First-principles data

When BaAlGeH (space group P3m1, No. 156) is calculated with r2SCAN with independent particles and r2SCAN's gap, where absorption reaches 1 per μm (remark: by direct transitions alone, 0.40 eV above the indirect gap), the photon energy at α = 1 × 10⁴ cm⁻¹ is 1.42 eV.
We ran DFT (r2SCAN) on Nowotny–Juza LiZnN and found that its high-frequency dielectric constant ε_∞ (r2SCAN) is 6.46.
When RbAuI3 (C2/m) is measured, the volume is 40.85 Å³/atom (295 K, diffraction). We ran r2SCAN+rVV10 on RbAuI3 (space group C2/m) and found that its volume is 39.8 Å³/atom.
When BaPb2Sb (space group P4/mmm) is calculated with r2SCAN+rVV10, the solar-weighted absorptance of a planar surface is 26 %, the plasmonic figure of merit −ε′/ε″ at 532 nm is 1.05, the R at 532 nm is 72 %, the daylight transmittance at a film thickness of 10 nm is 23 % and the ΔR between polarizations at 532 nm is 3 points.